Benchmark for C6H4AgN3O3 (P-1)

### Volume
| source | value | notes |
|---|---|---|
| r2SCAN+rVV10 | 9.6 Å³/atom | calculated |
| experiment | 10.12 Å³/atom | 153 K, diffraction |